With DFT-PBE, we obtain for D022-TiGa3 (using the TiAl3 cell parameters) a calculated band-gap energy of 0.00 eV. Experimentally, unstrained TiGa3 (tetragonal, I4/mmm) has a band gap of 0 eV (a metal, no gap).
Calculations on lead titanium oxide (PbTiO3) in P4mm (under 4 GPa pressure) with DFT-PBE yield a calculated band-gap energy of 1.74 eV.
With HSE06+D3(BJ), we obtain for antifluorite Na2Se in Fm-3m (+3% uniaxial strain along [001]) a calculated band-gap energy of 2.95 eV.
Calculations on cubic F2Pb with DFT-PBEsol yield a calculated band-gap energy of 4.30 eV. Experimentally, it has a band gap of 5.84 eV (298 K, reflectance).
Calculations on hcp Tl (under 1 GPa pressure) with DFT-PBEsol yield a calculated band-gap energy of 0.00 eV. In experiments on Tl (P63/mmc) at ambient pressure, the band gap is 0 eV (a metal, no gap).
Calculations on AuCu3-type ScIn3 in Pm-3m with DFT-PBEsol yield a calculated band-gap energy of 0.00 eV.
Calculations on AlB3As4 in P-43m with PBE0 yield a calculated band-gap energy of 2.26 eV.
Calculations on ordered Ta0.5Nb0.5B in P4/mmm with optB88-vdW yield a calculated band-gap energy of 0.00 eV.
Calculations on beryllium telluride (BeTe) in F-43m (+1.2% equibiaxial strain in (110)) with GW (G0W0 from PBE) yield a calculated band-gap energy of 2.68 eV. As measured, unstrained BeTe (F-43m) has a band gap of 2.8 eV.
Calculations on strontium molybdenum sulfide (SrMoS4) in I4_1/a with DFT-PBEsol yield a calculated band-gap energy of 0.71 eV.
With DFT-HSE06, we obtain for the Cs-Au compound CsAu in Pm-3m (+0.5% equibiaxial strain in (001)) a calculated band-gap energy of 1.02 eV. Measurements on unstrained CsAu (Pm-3m) find an optical gap of 2.6 eV (optical absorption).
Calculations on CrB-type NbB with BLYP yield a calculated band-gap energy of 0.00 eV. Measurements on NbB (Cmcm) find a band gap of 0 eV (a metal, no gap).
With GW (G0W0 from PBE), we obtain for magnesium oxide (MgO) (-1.5% equibiaxial strain in (001)) a calculated band-gap energy of 7.36 eV. When unstrained MgO (rock-salt, Fm-3m) is measured, the band gap is 8.0 eV (approximate value).
With DFT (LDA), we obtain for B2 TiRu in Pm-3m a calculated band-gap energy of 0.00 eV. As measured, TiRu (Pm-3m) has a band gap of 0 eV (B2, a metal, no gap).
Calculations on Hf2TaC2N in P3m1 with DFT-r2SCAN yield a calculated band-gap energy of 0.00 eV.
Calculations on ordered In0.5Ga0.5N in P-4m2 (+2.4% axial strain in the [001] direction) with PW91 (remark: doubtful: the gap is so narrow that the bands may be crossed or inverted) yield a calculated band-gap energy of 0.12 eV. In experiments on In0.5Ga0.5N (alloy, wurtzite, P63mc), the band gap is 1.75 eV (film, 295 K, optical absorption).